DFT results

crystal	space group	system	method	remark	volume [Å3/atom]	experiment
MgZnO2	Cm	pressure: 12 GPa	MACE-MPA-0 (machine-learned potential)	-	11.3	-
ScAlO3	R32	-	PET-OMAD-S+D3(BJ) (machine-learned potential)	-	9.9	ScAlO3 (Pnma): volume = 9.30 Å³/atom (293 K, diffraction)
AuCu3-type YIn3	-	-	DFT (PBEsol)	-	23.9	volume = 24.33 Å³/atom (diffraction)
BaSrTi2O6	P4mm	-	rigid-ion Morse (force field)	doubtful	12.4	-